Calculated properties

## tetragonal LaCoGe3 (I4mm)
rVV10 results
lattice constant a: 4.417 Å
lattice parameter c: 10.019 Å
experimental value: a = 4.351, c = 9.872 Å (tetragonal BaNiSn3 type, 300 K, powder X-ray diffraction)

## tetragonal BaMn2As2 (barium manganese arsenide) (I4/mmm)
optB86b-vdW results
lattice constant a: 4.052 Å
lattice parameter c: 13.173 Å
experimental value: a = 4.168, c = 13.468 Å (tetragonal ThCr2Si2-type, 300 K, neutron powder diffraction)

## LuAg2 (I4/mmm)
rev-vdW-DF2 results
lattice constant a: 3.639 Å
lattice parameter c: 9.085 Å
experimental value: a = 3.628, c = 9.113 Å (MoSi2 type)

## ZrSi2 (Cmcm)
rVV10 results
lattice constant a: 3.718 Å
b lattice parameter: 14.964 Å
lattice parameter c: 3.691 Å
experimental value: a = 3.697, b = 14.74, c = 3.666 Å (powder, Debye-Scherrer X-ray diffraction, on the paper's own axes)

## L21 Cu2NiSn
r2SCAN+rVV10 results
lattice constant a: 5.973 Å
experimental value: a = 5.964 Å (diffraction)

## orthorhombic NaGe3P3 (Pmc2_1)
PBEsol results
lattice constant a: 3.613 Å
b lattice parameter: 8.363 Å
lattice parameter c: 10.314 Å
experimental value: a = 3.628, b = 8.407, c = 10.332 Å (93 K, diffraction, on the paper's own axes)

## hexagonal BaFe12O19 (BaM) (P6_3/mmc)
PBE+D3 results
remark: D3 may have made this false
lattice constant a: 5.838 Å
lattice parameter c: 23.066 Å
experimental value: a = 5.88, c = 23.19 Å (M-type hexaferrite, single crystal, bulk, flux grown, XRD)

## hexagonal Re2C (P6_3/mmc)
PBE results
lattice constant a: 2.858 Å
lattice parameter c: 9.897 Å
experimental value: a = 2.842, c = 9.858 Å (powder XRD)

## rhombohedral CsGeCl3 (R3m)
HSE06 results
lattice constant a: 7.793 Å
lattice parameter c: 9.658 Å

## orthorhombic Ba2BiInSe5 (Cmc2_1)
optB86b-vdW results
lattice constant a: 4.336 Å
b lattice parameter: 19.101 Å
lattice parameter c: 13.171 Å
experimental value: a = 4.328, b = 19.117, c = 13.181 Å (293 K, diffraction, on the paper's own axes)

## cubic Pd3Pb (Pm-3m)
r2SCAN+rVV10 results
lattice constant a: 4.050 Å
experimental value: a = 4.01 Å (L1_2 (AuCu3 type))

## monoclinic Nb3Se5Cl7 (P2_1/m)
vdW-DF-cx results
lattice constant a: 7.567 Å
b lattice parameter: 12.583 Å
lattice parameter c: 8.118 Å
angle β between lattice vectors a and c: 107.52 deg

## tetragonal Cs2Ag2TiS4 (P4_2/mcm)
PBE results
lattice constant a: 6.096 Å
lattice parameter c: 14.008 Å
experimental value: a = 6.024, c = 13.566 Å (153 K, diffraction)

## Heusler Rh2CuSn (Fm-3m)
optB86b-vdW results
lattice constant a: 6.171 Å
experimental value: a = 6.146 Å (Heusler)

## monoclinic CsSbS2 (P2_1/c)
optB88-vdW results
lattice constant a: 7.625 Å
b lattice parameter: 9.762 Å
lattice parameter c: 7.184 Å
angle β between lattice vectors a and c: 102.06 deg
experimental value: a = 7.715, c = 7.059 Å (structure determination, on the paper's own axes)

## monoclinic SrGa2O4 (strontium gallate) (P2_1/c)
RPBE results
lattice constant a: 8.613 Å
b lattice parameter: 9.230 Å
lattice parameter c: 10.941 Å
angle β between lattice vectors a and c: 94.14 deg

## V2GeC MAX phase
r2SCAN results
lattice constant a: 3.001 Å
lattice parameter c: 12.031 Å
experimental value: a = 3, c = 12.25 Å (MAX phase)

## orthorhombic PrPt (Pnma)
r2SCAN results
lattice constant a: 7.441 Å
b lattice parameter: 4.602 Å
lattice parameter c: 5.754 Å

## tetragonal In (indium metal) (I4/mmm)
optB86b-vdW results
lattice constant a: 3.192 Å
lattice parameter c: 5.207 Å
experimental value: a = 4.594 Å (face-centred tetragonal, face-centred tetragonal cell)

## monoclinic ZnB12O14(OH)10 (P2_1/c)
PBE results
lattice constant a: 11.727 Å
b lattice parameter: 8.690 Å
lattice parameter c: 8.792 Å
angle β between lattice vectors a and c: 101.91 deg

## HoAu2 (I4/mmm)
HSEsol results
lattice constant a: 3.659 Å
lattice parameter c: 8.888 Å
experimental value: a = 3.677, c = 8.942 Å (diffraction)

## γ-trigermanium tetranitride (Fd-3m)
vdW-DF3-opt2 results
lattice constant a: 8.268 Å
experimental value: a = 8.213 Å (γ, spinel)

## orthorhombic Mn3B4 (Immm)
LAK results
lattice constant a: 2.959 Å
b lattice parameter: 3.088 Å
lattice parameter c: 13.019 Å
experimental value: a = 2.96, b = 3.032, c = 12.86 Å (diffraction, on the paper's own axes)

## orthorhombic LuSi (lutetium monosilicide) (Cmcm)
r2SCAN results
lattice constant a: 4.131 Å
b lattice parameter: 10.230 Å
lattice parameter c: 3.748 Å
experimental value: a = 4.15, c = 3.75 Å (on the paper's own axes)